Computed values

| compound | symmetry | case | theory | volume per atom [A^3/atom] | measured |
|---|---|---|---|---|---|
| InGa3B4O12 | R32 | - | MACE-MPA-0 (machine-learned potential) | 9.8 | - |
| YSc4AlN6 | P4mm | +2% biaxial strain in the (001) plane | MACE-MPA-0 (machine-learned potential) | 12.1 | - |
| 2H-Si₀.₅Ge₀.₅ | - | +2.4% [11-20] uniaxial strain | LDA | 20.9 | - |
| ordered Si₀.₅Ge₀.₂₅Sn₀.₂₅ | Cm | -0.5% [100] uniaxial strain | GFN1-xTB (tight binding) | 24.6 | - |
| PbZnSe₂ | P-6m2 | external pressure of 1.5 GPa | LDA | 27.5 | - |
| ordered Hf₀.₅Ti₀.₅N | Pmmn | ε_biax = -1% in the (001) plane | PET-MAD-S 1.6 (machine-learned potential) | 10.5 | - |
| cubic ZnS | - | - | PBE | 20.2 | volume = 19.09 Å³/atom (diffraction) |
| Ti₄W₃IrSi₈ | Pm | +1% [010] uniaxial strain | r2SCAN | 14.3 | - |